When Mg3C4H4Cl6 [P-1] is calculated with HSE06, the calculated band gap is 3.3 eV.
When monoclinic GaAlS3 [Cc] is calculated with HSE06, the calculated band gap is 3.4 eV.
We ran HSE06 on monoclinic NaCu5As2S8 [Pm] and found that its calculated band gap is 1.0 eV.
When rhombohedral CsHf8N10 [R-3m] is calculated with r²SCAN+rVV10, the calculated band gap is 0.0 eV.
We ran HSEsol on monoclinic Cu16Hg8Si7PoTe32 [Cm] and found that its calculated band gap is 0.5 eV.
We ran HSE06 on black dioptase (CuSiO3) and found that its calculated band gap is 4.3 eV. In the lab, CuSiO3 (R-3) shows a band gap of 3.52 eV (dehydrated dioptase, powder, 300 K, UV-VIS reflectance).
When Gd8Lu4Al17Si3O45N3 [P1] is calculated with HSE06, the calculated band gap is 4.4 eV.
When trigonal Pm2Cd3F12 [P-3] is calculated with HSE06 (remark: 4f levels left out), the calculated band gap is 5.8 eV.
We ran HSE06 on rhombohedral ordered Sr1.5Ca1.5ScIrO6 [R32] and found that its calculated band gap is 3.9 eV.
We ran HSE06 on SrCuZnGaS4 [P31] and found that its calculated band gap is 2.8 eV.
We ran HSE06 on cubic Hf3SiO8 [P-43m] and found that its calculated band gap is 6.1 eV.
When Os3Si4P3 [Im-3m] is calculated with r²SCAN, the calculated band gap is 1.1 eV.
We ran r²SCAN on tetragonal Ta4Bi [P4/nmm] and found that its calculated band gap is 0.0 eV.
We ran HSE06 on tetragonal Ti4RuO10 [P4_2/mnm] and found that its calculated band gap is 2.2 eV.
We ran HSE06 on Gd4VO4Se4 [C2/m] and found that its calculated band gap is 1.8 eV.
We ran G0W0 with spin-orbit coupling on Y4O4TeF2 [I4/mmm] and found that its calculated band gap is 2.5 eV.